Simulation summary

half-Heusler ZrCoBi / DFT-r2SCAN / Hill-averaged shear modulus G_H 69.95 GPa / E_Hill 178.0 GPa / elastic stiffness coefficient c11 259.4 GPa / elastic stiffness coefficient c12 66.01 GPa / elastic stiffness coefficient c44 56.19 GPa / VRH Poisson's ratio 0.273 [measured: Poisson's ratio = 0.278 (polycrystal, 295 K, ultrasonic speeds of sound)]
monoclinic Zr2CoSi2 (C2/m) / DFT-PBEsol / average volume per atom 15.6 Å3/atom
Fe3As (P63/mmc), (0001) surface, 10.5 Å film / DFT-PBEsol / D(E) averaged from about 0.2 eV below to about 0.2 eV above E_F 0.961 states/eV per atom / spin polarization near the Fermi level -25.79 % / largest on-site spin moment 2.293 μB
La3Te4 (I-43d), Cl substituting for Te, 1 in 16 / OFR2 (remark: doubtful: it includes the strain energy of another functional's geometry) / substitution energy -0.42 eV